LDA gives MgAg2GeSe4 (space group I-42m) (remark: without LO-TO splitting) a top optical phonon of 288 cm⁻¹.
In the lab, Ca2CuO3 (Immm) shows a highest zone-centre phonon of 670 cm⁻¹ (powder, FTIR transmission). HSE06 gives calcium copper oxide (Ca2CuO3) (space group Immm) (remark: without LO-TO splitting) a top optical phonon of 649 cm⁻¹.
PET-MAD-S 1.6 (machine-learned potential) predicts that ordered AgZnAl0.5Ga0.5S3 (space group P1) (remark: without LO-TO splitting) has a top optical phonon of 460 cm⁻¹.
SevenNet-l3i5 (machine-learned potential) gives MnCo7 intermetallic (space group Fm-3m) (remark: without LO-TO splitting) a top optical phonon of 306 cm⁻¹.
PET-MAD-S 1.6 (machine-learned potential) predicts that B4N2PAs (space group P3m1) (+1.5% shear strain between [11-20] and [0001]) (remark: without LO-TO splitting) has a top optical phonon of 1007 cm⁻¹.
r2SCAN gives Cr2Mn3Al intermetallic (space group P4/mmm) (biaxial ε∥ = -1.5%, (001) plane) (remark: without LO-TO splitting) a top optical phonon of 389 cm⁻¹.
PBEsol gives sodium gold bromide (Na4AuBr3) (space group Cmmm) (remark: without LO-TO splitting) a top optical phonon of 201 cm⁻¹.
PBEsol gives SnGe7Si4 (space group P3m1) (remark: without LO-TO splitting) a top optical phonon of 384 cm⁻¹.